Computed values

compound & symmetry & system & method & mean atomic volume [A^3/atom] & experiment \\
\hline
ordered W$_{0.25}$Mo$_{0.75}$N & P$\bar{6}$m2 & - & PET-OMat-S (machine-learned potential) & 10 & - \\
ordered Ge$_{0.125}$Si$_{0.875}$ & Pmm2 & pressurized to 4 GPa & rSCAN & 20 & - \\
Co$_{2}$TiV & Pmm2 & - & PBE & 12 & - \\
ScTlTe2 & I4/mcm & - & PBEsol & 32 & - \\
IrO$_{4}$Pt & Cmmm & - & PBEsol & 11 & - \\
S$_{5}$Se$_{2}$Sn$_{4}$Te & Cm & ε$_{biax}$ = +1.5% in the (001) plane & PET-MAD-S 1.6 (machine-learned potential) & 26 & - \\
Al$_{8}$LuMn$_{4}$ & I4/mmm & - & r2SCAN & 14 & - \\
NRhRu$_{3}$ & Pm$\bar{3}$m & - & LDA & 12 & - \\
Cd4SSe2Te & Pm & +2% biaxial strain in the (001) plane & SCAN & 30 & - \\
GeHf$_{2}$O$_{8}$Zr & Pmm2 & - & PBEsol & 11 & - \\
antifluorite Li$_{2}$O & - & - & PBEsol & 8 & volume 8.18 Å³/atom (diffraction) \\
Cd$_{2}$O$_{4}$SnZn & P3m1 & - & PBEsol & 15 & - \\
FeLa$_{2}$O$_{6}$Ti & R$\bar{3}$ & - & PBEsol & 12 & - \\
rock-salt AsY & Fm$\bar{3}$m & - & PBEsol & 24 & volume 24.21 Å³/atom (diffraction) \\
ordered ZnSe$_{0.5}$Te$_{0.5}$ & P3m1 & - & PBE & 28 & - \\
C$_{4}$MoNbTi$_{2}$ & Cmm2 & - & PBEsol & 11 & - \\
bcc Ta & - & - & PBEsol & 18 & volume 18.01 Å³/atom (diffraction) \\
NbRu$_{2}$Si$_{2}$Zr & Pm & +1% [100] uniaxial strain & PBE & 15 & - \\
WS2 & P63/mmc & +1.6% biaxial strain in the (0001) plane & PBE+D3(BJ) & 18 & unstrained WS2 (P63/mmc): volume 17.68 Å³/atom (diffraction) \\
ordered Zr$_{0.75}$Ti$_{0.25}$O$_{2}$ & Amm2 & pressurized to 12 GPa & r2SCAN & 10 & - \\
PW & P6$_{3}$/mmc & - & PET-OMat-S (machine-learned potential) & 18 & PW (Pnma): volume 14.39 Å³/atom (diffraction) \\
Cl$_{6}$CsMg$_{2}$Rb & P$\bar{6}$m2 & ε$_{biax}$ = -2% in the (0001) plane & PBE & 28 & - \\
cubic Laves phase HfZn$_{2}$ & - & - & PET-OMat-S (machine-learned potential) & 17 & volume 16.34 Å³/atom (diffraction) \\
B$_{4}$CoFeMo$_{4}$ & P4/m & ε$_{biax}$ = +2% in the (110) plane & PBE & 11 & - \\